First-principles data

DFT-r2SCAN run on UCoGa5 (P4/mmm), +2% uniaxial strain along [001] finished: atomic volume = 16.9 Å^3/atom; vs measured: unstrained UCoGa5 (P4/mmm): volume 17.24 Å³/atom (diffraction)
DFT-r2SCAN run on CeIrAl4Si2 (P4/mmm) finished: spin polarization around the Fermi energy = 59.18 %, maximum site-projected spin moment = 0.883 Bohr magnetons; vs measured: ordered moment 1.41 μB (for Ce, at 3.2 K, by neutron diffraction, on a powder)
rVV10 run on C6H4N2Se (P21/c, #14) finished: calculated smallest valence-to-conduction band gap at the same k-point = 3.132 eV
DFT-HSE06 run on Cu4AlInS6 (Cm), -2% uniaxial strain along [001] finished: atomic volume = 19.1 Å^3/atom
vdW-DF-cx+SOC run on Ti2Co4Al3 (P-3m1, #164) finished: net magnetization = 0.17 μB/atom
DFT-r2SCAN run on TaTiIr10 (Pmmm, #47) finished: lattice parameter a = 3.869 Å, b lattice parameter = 3.876 Å, unit-cell parameter c = 11.64 Å, density = 20.46 g/cm³, average nearest-neighbor distance = 2.710 Å, shortest Ti–X distance (X in the first shell) = 2.693 Å
DFT-r2SCAN run on FeSeO (P21/c, #14), -1.2% biaxial strain in the (100) plane finished: atomic volume = 11.7 Å^3/atom
PET-OMat-S (machine-learned potential) run on Hf2Co (I4/mcm, #140) finished: incompressibility = 133 GPa